Computed values

compound & space group & system & functional & E_f [eV per atom] & experimental value \\
\hline
RhCoAs & Pnma & - & DFT (r2SCAN) & -0.2 & - \\
sodium tellurite & Cmc2_1 & - & DFT (r2SCAN) & -1.6 & Na2TeO3 (P21/c): formation enthalpy -1003 kJ/mol \\
MnCs2Br4F2 & C2/m & - & r2SCAN+U & -1.9 & - \\
FeS2O6F2 & C2 & - & r2SCAN+U & -1.7 & - \\
sodium lanthanum titanate & I-42m & - & hybrid DFT (HSE06) & -3.2 & - \\
bismuth orthoborate & P6_322 & - & DFT (r2SCAN) & -2.0 & - \\
NiCs2Cl4 & I4/mmm & - & DFT (PBE) & -1.4 & - \\
CoV5Zr3 & Imma & - & DFT (r2SCAN) & 0.0 & - \\
AuIBr & P-1 & - & optB86b-vdW & 0.0 & - \\
Pr2MgO4 & Cmce & - & DFT (PBEsol) & -3.1 & - \\
InPt2Y & R-3m & spin-unpolarized & DFT (r2SCAN) & -1.0 & - \\
AlKICl3 & P2_12_12_1 & - & DFT (r2SCAN) & -1.8 & - \\
TaOsRb2O6 & Fm-3m & - & DFT (r2SCAN) & -2.1 & - \\
AgI & P-3m1 & - & r2SCAN+D4 & -0.3 & AgI (iodargyrite, P63mc): formation enthalpy -14.91 kcal/mol (298 K) \\
ReNa4O4N & I4 & - & DFT (r2SCAN) & -1.6 & - \\
MgCl2·2H2O & C2/m & - & r2SCAN+D3 & -1.5 & formation enthalpy -1280 kJ/mol for MgH4(ClO)2 (298.15 K, solution calorimetry) \\
La2MgCoO6 & P21/c & - & r2SCAN+U & -2.9 & - \\
K4Re2OCl10 & I4/mmm & - & DFT (r2SCAN) & -1.7 & - \\
PbBaSi2O6 & Cmcm & - & DFT (r2SCAN) & -2.8 & - \\
GaOsSc2 & Fm-3m & - & DFT (r2SCAN) & -0.6 & - \\
IrV3Nb2 & R-3m & - & DFT (r2SCAN) & -0.4 & - \\
ZrOS & Pnma & - & DFT (PBE) & -2.4 & - \\
barium monoferrite & P-31m & - & r2SCAN+U & -2.2 & - \\
lutetium oxyfluoride & R-3m & - & DFT (r2SCAN) & -4.1 & - \\
cesium silver bismuth bromide & P4/mmm & - & HSEsol & -1.2 & - \\
ErPtGe & Pnma & - & DFT (PBE) & -1.1 & - \\
VKBr3 & P6_3/mmc & - & r2SCAN+U & -1.5 & - \\
BiCaNaF6 & P3 & - & DFT (r2SCAN) & -3.3 & - \\
thallium oxychloride & R-3m & - & rev-vdW-DF2 & -0.8 & - \\
FeCuNa2O4 & P2/m & - & r2SCAN+U & -1.5 & - \\
RhBaSi & P4/nmm & - & r2SCAN+rVV10 & -0.8 & - \\
Au2Eu & Imma & - & DFT (r2SCAN) & -0.8 & - \\